Computed values

crystal  space group  system  functional  remark  cell volume per atom [Å^3/atom]  measured
Nb4B2SnTe  P-6m2, #187  ε_[11-20] = -2.4%, uniaxial  DFT-HSE06  -  16.2  -
Ca2Mg2Au4AlGa  C222, #21  -  HSEsol  -  20.9  -
ZrTiAl2  P4/mmm  -  PET-OMat-S (machine-learned potential)  -  17.8  -
CaMn2P2  P21/m, #11  -  PET-OMat-S (machine-learned potential)  -  16.2  -
BeHF  I212121, #24  ε_biax = -2% in the (100) plane  MS1  -  10.4  -
yttrium selenide fluoride  Pnma, #62  -  DFT-r2SCAN  doubtful  21.9  volume 21.28 Å³/atom (diffraction)
MgCd2Zn3S6  P3m1, #156  -  DFT-r2SCAN  -  21.9  -
BaSrMg2SiGe  Imm2, #44  -  DFT-PBEsol  -  26.5  -
Hg2Zn3Se2Te3  R3m, #160  -  Stillinger-Weber (force field)  -  28.0  -
ordered Hf0.5Ti0.5Ge  P2/m, #10  -  r²SCAN+SOC  -  17.3  -
MgHfGeO5  Cmc21  -  DFT-PBEsol  -  12.0  -
HfRh2Pt  P4/mmm, #123  -  DFT-PBEsol  -  15.1  -
Cd4HgS3Se2  Imm2, #44  -  DFT (LDA)  -  25.7  -
PdZn3  P63/mmc, #194  -  r²SCAN+SOC  -  13.9  -
SrCu2O2  I41/amd, #141  -  optB86b-vdW  -  14.6  -
Mg3Cd3Zn4Sn2  I4/mmm  -  BEEF-vdW  -  21.3  -
CaBi2S4  Cmcm  -  DFT-HSE06  -  25.1  -
MgHfIrIn  F-43m, #216  -  DFT (LDA)  -  16.9  -
BiMoN3  Cmcm  -1% biaxial strain in the (001) plane  DFT-r2SCAN  -  14.4  -
silver zinc phosphate  I-4, #82  ε_biax = -0.8% in the (001) plane  DFT-r2SCAN  -  14.1  unstrained AgZnPO4 (P21/c): volume 14.08 Å³/atom (296 K, diffraction)
Rb2K2Ag2AsP  Pm, #6  -  DFT-r2SCAN  -  30.5  -
BaAg2SiS3Se  P1, #1  -  TM  -  23.2  -
In2At3  I41/amd, #141  -  DFT-HSE06  -  41.6  -
Ti3VC2N2  P4mm, #99  -  GFN1-xTB (tight binding)  -  8.9  -